Computed values

| Compound | Symmetry | Case | measured | Theory | Remark | Result |
|---|---|---|---|---|---|---|
| monoclinic NaOH | P2<sub>1</sub>/m | +2% biaxial strain parallel to (001) | unstrained NaOH (P21/m): volume 10.98 Å³/atom (diffraction) | PET-MAD-S 1.6 (machine-learned potential) | doubtful: it relaxed to a cell whose proportions differ from the given one's by over 8% | V/N 10.1 Å^3/atom |
| InAlO<sub>3</sub> | Cm | under uniaxial strain of -0.75% in the [001] direction | - | DFT (PBE) | - | V/N 11.7 Å^3/atom |
| ordered In<sub>0.5</sub>Ga<sub>0.25</sub>Al<sub>0.25</sub>P | Cm | - | - | r2SCAN meta-GGA | - | V/N 22.9 Å^3/atom |
| HfZrTiN<sub>3</sub> | P3m1 | +1.5% biaxial strain parallel to (0001) | - | DFT (PBE) | - | computed VBM–CBM gap 0.00 eV |
| cubic perovskite LaAlO<sub>3</sub> | - | - | LaAlO3 (perovskite, R-3c): formation enthalpy -1801.6 kJ/mol, or -3.7345 eV/atom (298 K) | r2SCAN+D3(BJ) | doubtful: it includes the strain energy of another functional's geometry | enthalpy of formation -3.74 eV per atom |
| TbGd<sub>4</sub>Ag<sub>2</sub>Sb | I4/mcm | - | - | PBE+U | 4f levels left out | computed lowest unoccupied minus highest occupied band energy on the Brillouin-zone sampling grid (can exceed the band gap, 0 if smaller than 0.1 eV) 0.00 eV |
| CoAu<sub>2</sub>Ag | Pmm2 | +0.5% biaxial strain parallel to (001) | - | DFT (PBE) | - | total magnetic moment per atom 0.44 μB/atom |
| VW | Cmmm | - | - | r2SCAN meta-GGA | - | V/N 14.7 Å^3/atom |
| PtZnSn<sub>2</sub> | P-3m1 | - | - | optB88-vdW | - | enthalpy of formation -0.31 eV per atom |
| Pb<sub>3</sub>Se<sub>2</sub>Te | P-6m2 | - | - | PET-MAD-S 1.6 (machine-learned potential) | - | V/N 38.6 Å^3/atom |
| FeNiZnSn | P4mm | - | - | DFT (PBE) | - | density of states within about 0.2 eV of the Fermi energy 0.758 states/eV per atom; ⟨v<sub>F</sub>⟩ 2.914 10⁵ m/s; spin polarization P close to the Fermi level -51.72 %; maximum local spin moment 2.510 Bohr magnetons |
| Ag<sub>2</sub>Al<sub>3</sub> | P-3m1 | - | - | DFT (PBE) | - | V/N 18.2 Å^3/atom |
| CdPb<sub>3</sub>Te<sub>4</sub> | Pm-3m | +2.4% biaxial strain parallel to (001) | - | DFT (PBEsol) | - | strain energy E<sub>s</sub> 13.22 meV per atom; average in-plane stress (tensile positive) 2.587 GPa |
| YInGa<sub>4</sub>Al<sub>2</sub>N<sub>8</sub> | Pm | under uniaxial strain of -2.4% in the [100] direction | - | DFT-LDA | - | hole eff. mass (directional harmonic avg.) 0.940 m0 |
| SnGeSi2O8 | Pmmm | +0.75% shear strain between [100] and [001] | - | PBE0@PBE | - | computed VBM–CBM gap 4.40 eV |
| Ta2SiGe | Pmm2 | +1.5% uniaxial strain along [010], other dimensions held | - | WC | - | computed VBM–CBM gap 0.00 eV |
| ordered BiBr<sub>1.5</sub>I<sub>1.5</sub> | - | isolated sheet, uniaxially strained in-plane by +4.8%, normal to a shortest lattice vector, remaining dimensions unchanged | - | PET-OMat-S (machine-learned potential) | - | strain energy E<sub>s</sub> 4.756 meV per atom; uniaxial membrane stress (negative in compression) 0.494 N/m |
| Pt<sub>3</sub>CoSi<sub>4</sub> | P2<sub>1</sub>/m | +3% biaxial strain parallel to (010) | - | TPSS | - | V/N 14.4 Å^3/atom |
| Pb2InVO6 | P4/mmm | - | - | PET-MAD-S 1.6 (machine-learned potential) | - | V/N 13.0 Å^3/atom |
| TaNbN2 | C2 | -1.2% uniaxial strain along [100] | - | DFT (PBE) | - | strain energy E<sub>s</sub> 3.183 meV per atom; uniaxial stress (tension positive) -7.491 GPa |
| B2 FeCo | Pm-3m | - | - | EAM (force field) | without LO-TO splitting | highest phonon wavenumber at q = 0 (without LO–TO splitting) 289 cm⁻¹ |
| In3GaSe3S | P3m1 | +1% biaxial strain in the (0001) plane | - | PBE+D3(BJ) | - | strain energy E<sub>s</sub> 1.372 meV per atom; average in-plane stress (tensile positive) 0.808 GPa |
| VNbO4 | P-4m2 | on the lattice of ScNbO4 | - | DFT-LDA | - | density of states within about 0.2 eV of the Fermi energy 0.451 states/eV per atom; spin polarization P close to the Fermi level 85.72 %; maximum local spin moment 1.511 Bohr magnetons |
| Y<sub>2</sub>FeAlO<sub>6</sub> | Fm-3m | at 5 GPa | - | DFT (PBE) | - | density of states within about 0.2 eV of the Fermi energy 0.383 states/eV per atom; spin polarization P close to the Fermi level -99.99 %; maximum local spin moment 0.806 Bohr magnetons |
| ordered InSe<sub>0.75</sub>S<sub>0.25</sub> | P3m1 | - | - | PET-MAD-S 1.6+D3(BJ) (machine-learned potential) | - | enthalpy of formation -0.69 eV per atom |
| YHfZr<sub>3</sub>AlN<sub>2</sub> | P3m1 | at 15 GPa | - | MACE-MPA-0 (machine-learned potential) | - | V/N 16.1 Å^3/atom |
| MnFePtNi<sub>5</sub> | Pmm2 | - | - | DFT (PBEsol) | - | enthalpy of formation -0.14 eV per atom |
| Y<sub>3</sub>GaP<sub>4</sub> | Pm-3m | in the Y<sub>3</sub>InP<sub>4</sub> lattice | - | r2SCAN meta-GGA | - | speed of sound (longitudinal, polycrystalline) 5.701 km s⁻¹; v<sub>t</sub> (polycrystal) 3.270 km s⁻¹; Debye characteristic temperature from elastic data 381.8 K |
| Cd<sub>2</sub>Bi<sub>2</sub>Se<sub>5</sub> | P-3m1 | - | - | HSE06 hybrid DFT | - | computed minimum direct energy gap 0.897 eV |
| LiAuS<sub>2</sub> | P-1 | P-1 site ordering, fraction of unlike pairs = 64% | - | DFT (PBE) | doubtful | hole eff. mass (directional harmonic avg.) 1.813 m0 |
| ordered K<sub>0.5</sub>Rb<sub>0.5</sub>CuF<sub>3</sub> | Fm-3m | - | - | DFT (PBEsol) | - | V/N 13.1 Å^3/atom |
| ordered In<sub>0.5</sub>Al<sub>0.5</sub>Sb | R3m | at 2 GPa | - | MACE-MPA-0 (machine-learned potential) | - | V/N 31.6 Å^3/atom |